Simulation summary

Within r2SCAN+rVV10, F2NbO4V (space group P6_3/mmc) is found to have a cell volume per atom of 16 Å^3/atom. Within r2SCAN meta-GGA, the copper telluride Cu2Te (space group P-3m1) is found to have a cell volume per atom of 20 Å^3/atom. Within r2SCAN+U, AsCuGaO5 (space group Pnma) is found to have a cell volume per atom of 12 Å^3/atom. Ta3Te5 (space group P21/m) was studied in r2SCAN meta-GGA, where its cell volume per atom equals 30 Å^3/atom. Within r2SCAN meta-GGA, RbCl4F5 (space group I4/m) is found to have a cell volume per atom of 22 Å^3/atom. When YCu2 (Imma) is measured, the volume is 18.07 Å³/atom (diffraction). Within MS2, intermetallic YCu2 (space group Imma) is found to have a cell volume per atom of 17 Å^3/atom. Experimentally, ZnSiO3 (Pbca) has a volume of 10.91 Å³/atom (diffraction). Within r2SCAN meta-GGA, ZnSiO3 (space group C2/c) is found to have a cell volume per atom of 11 Å^3/atom. Within r2SCAN meta-GGA, VRu2B (space group P21/c) is found to have a cell volume per atom of 11 Å^3/atom.